Simulation summary

GeGaSbTe4 (space group R3m), sheet, 1 layer; rev-vdW-DF2 (remark: doubtful); electron work function 5.04 eV
tetragonal ordered Ti0.5Zr0.5N (space group P4/mmm, no. 123), (110) surface plane, 8.8 Å slab; r2SCAN (remark: doubtful); electron work function 2.13 eV
tetragonal ordered Hf0.5Ti0.5N (space group P4/mmm, no. 123), (110) surface plane, 4.4 Å slab; PBE; electron work function 2.36 eV
hexagonal NbSe2 (space group P63/mmc, no. 194), isolated sheet, 2 layers thick; optB88-vdW; electron work function 5.79 eV [observed: NbSe2 (P63/mmc): work function 5.9 eV]